{"compound": "wurtzite GaP", "space_group": "P63mc", "observed": "GaP (F-43m): bulk modulus 88.7 GPa", "method": "PBE", "bulk modulus B_0 [GPa]": 76}
{"compound": "bcc Ta", "observed": "bulk modulus 200 GPa", "method": "PBEsol", "bulk modulus B_0 [GPa]": 211}
{"compound": "Ag1 Sb1 Se1 Te1", "space_group": "R3m", "method": "PET-OMAD-S (machine-learned potential)", "bulk modulus B_0 [GPa]": 61}
{"compound": "Bi1 Sb1 Se2 Te1", "space_group": "R3m", "observed": "Bi1 Sb1 Se2 Te1 (alloy, R-3m): bulk modulus 46.5 GPa (high-pressure X-ray diffraction)", "method": "LDA", "bulk modulus B_0 [GPa]": 45}
{"compound": "N2 Nb1 V1", "space_group": "P-3m1", "method": "MACE-MPA-0 (machine-learned potential)", "bulk modulus B_0 [GPa]": 317}
{"compound": "ZrZnP", "space_group": "P-62m", "method": "SevenNet-l3i5 (machine-learned potential)", "bulk modulus B_0 [GPa]": 126}
{"compound": "rocksalt NbC", "observed": "bulk modulus 300 GPa (room-temperature experiment of Brown et al. 1966)", "method": "PBE", "bulk modulus B_0 [GPa]": 302}
{"compound": "Ge1 S1 Sn1 Te1", "space_group": "R3m", "method": "PBEsol", "bulk modulus B_0 [GPa]": 43}
{"compound": "Bi1 P1 Sr3", "space_group": "Pm-3m", "method": "PBE+D3(BJ)", "bulk modulus B_0 [GPa]": 33}
{"compound": "face-centered cubic Ag", "observed": "bulk modulus 103.8 GPa (300 K, adiabatic)", "method": "PBE", "bulk modulus B_0 [GPa]": 92}
{"compound": "body-centered cubic Nb", "observed": "bulk modulus 171 GPa (isothermal, K' fixed at ultrasonic value, high-pressure X-ray diffraction)", "method": "LDA", "remark": "doubtful", "bulk modulus B_0 [GPa]": 190}
{"compound": "Si1 Sn1", "space_group": "P-3m1", "method": "PBE", "bulk modulus B_0 [GPa]": 48}